First-principles data

PET-MAD-S 1.6 (machine-learned potential) run on B2 ZrRu (Pm3̄m) finished: cell volume per atom = 17.5 Å³ per atom [expt.: volume = 17.16 Å³/atom (diffraction)]
DFT (PBEsol) run on Hf₃NbN₄ (C2/m), -2.4% biaxial strain parallel to (010) finished: cell volume per atom = 10.8 Å³ per atom
r2SCAN meta-GGA run on HfNbC2 (P4/mmm) finished: cell volume per atom = 11.8 Å³ per atom
DFT (PBE) run on ordered Hf₀.₂₅Ti₀.₇₅O₂ (Immm) finished: cell volume per atom = 11.2 Å³ per atom
AM05 run on VMoN₂ (P6₃/mmc) finished: cell volume per atom = 9.1 Å³ per atom
DFT (PBEsol) run on Nb5Si3 (I4/mcm) finished: cell volume per atom = 15.8 Å³ per atom [expt.: volume = 16.03 Å³/atom (diffraction)]
SevenNet-l3i5 (machine-learned potential) run on Bi₂MnFeO₆ (R3), -1.5% biaxial strain parallel to (0001) finished: cell volume per atom = 12.7 Å³ per atom
DFT (PBE) run on spinel MnIn₂O₄, -1.5% biaxial strain parallel to (001) finished: cell volume per atom = 13.4 Å³ per atom
DFT (PBE) run on β-Sn3N4 (P63/m), -1% biaxial strain in the (0001) plane finished: cell volume per atom = 16.9 Å³ per atom
SevenNet-0 (machine-learned potential) run on SnMoS₄ (Imma), under 1.5 GPa finished: cell volume per atom = 21.5 Å³ per atom
MACE-MPA-0 (machine-learned potential) run on Mo2Ta3N5 (R-3m), at 20 GPa finished: cell volume per atom = 10.2 Å³ per atom
PBE+D3(BJ) run on PbSnPAs (R3m) finished: cell volume per atom = 32.4 Å³ per atom
PET-OMat-S+D3(BJ) (machine-learned potential) run on AlBNP (P6̄m2) finished: cell volume per atom = 14.1 Å³ per atom
MEAM (force field) run on wurtzite AlN (P6₃mc), under 6 GPa finished: cell volume per atom = 10.2 Å³ per atom [expt.: AlN (P63mc) at ambient pressure: volume = 10.43 Å³/atom (diffraction)]
r2SCAN meta-GGA run on Cr₂AlB₂ (Cmmm), +1% biaxial strain parallel to (100) finished: cell volume per atom = 9.5 Å³ per atom
MACE-MPA-0 (machine-learned potential) run on MgHfFe₂Pt₂ (Imm2), +2% biaxial strain parallel to (001) finished: cell volume per atom = 16.0 Å³ per atom
DFT (PBEsol) run on Ga₂AlN₃ (P3m1) finished: cell volume per atom = 11.1 Å³ per atom
PET-OMat-S (machine-learned potential) run on Sn2CSi5 (Cmm2) finished: cell volume per atom = 20.7 Å³ per atom
DFT-LDA run on Sr2HfNbO6 (P4/mmm) finished: cell volume per atom = 13.1 Å³ per atom
EAM (force field) run on ordered W₀.₂₅Mo₀.₇₅ (C2/m), -1% biaxial strain parallel to (010) finished: cell volume per atom = 15.6 Å³ per atom
DFT (PBEsol) run on TiTaO₄ (Cmmm), under 10 GPa finished: cell volume per atom = 10.7 Å³ per atom
PET-OMat-S (machine-learned potential) run on BaMo₆S₈ (R3̄), -1.6% biaxial strain parallel to (0001) finished: cell volume per atom = 19.6 Å³ per atom [expt.: unstrained BaMo6S8 (R-3): volume = 19.54 Å³/atom (177 K, diffraction)]
LAK run on TiSiC₂ (P6₃mc) finished: cell volume per atom = 12.0 Å³ per atom
PBE+D3(BJ) run on ordered LiBeAs₀.₅Sb₀.₅ (P6̄m2) finished: cell volume per atom = 16.1 Å³ per atom